compound, space group, system, theory, E_vac − E_VBM [eV], expt.
LiTl2GaF6 (11-20), No. 164, film thickness 8.8 Å, HSE06, 8.15, -
CdZn3S2Se2 (010), No. 8, film thickness 7.9 Å, PBEsol, 5.87, -
Ba2CdBi2 (100), No. 36, film thickness 5.0 Å, HSE06, 3.00, -
PbClI, P4/nmm, "(100) surface, 11.8 Å film", PBEsol, 6.78, -
Fr2TlAlF6 (110), No. 225, film thickness 6.4 Å, r²SCAN, 7.01, -
RbBeF3 (001), No. 19, film thickness 12.5 Å, SCAN+rVV10, 7.69, -
SbSe2, C2/m, "sheet, 4 layers", LDA+SOC, 4.96, -
KO3I, P21/m, "(010) surface, 9.6 Å film", PBEsol, 6.49, -
ScIn3GaN5 (11-20), No. 160, film thickness 3.4 Å, r²SCAN, 4.89, -
BaSrSbI (11-20), No. 160, film thickness 4.9 Å, r²SCAN, 3.66, -
ZnWN2, P63/mmc, "(11-20) surface, 4.3 Å film", r2SCAN+SOC, 4.24, -
cristobalite-type GeO2 (100), No. 92, film thickness 5.0 Å, HSE06, 9.55, -
GaAl2P3 (110), No. 20, film thickness 5.2 Å, mBEEF, 6.22, -
ZrICl, No. 12, "ultrathin sheet, 2 monolayers", optB86b-vdW, 4.24, -
monoclinic CsSnCl3 (001), -, film thickness 7.7 Å, PBEsol, 5.74, "CsSnCl3 (Pm-3m): ionisation energy = 6.44 eV (film, UPS aligned with DFT DOS)"
Mg2Ta2O7 (010), No. 2, film thickness 10.3 Å, HSE06, 7.77, -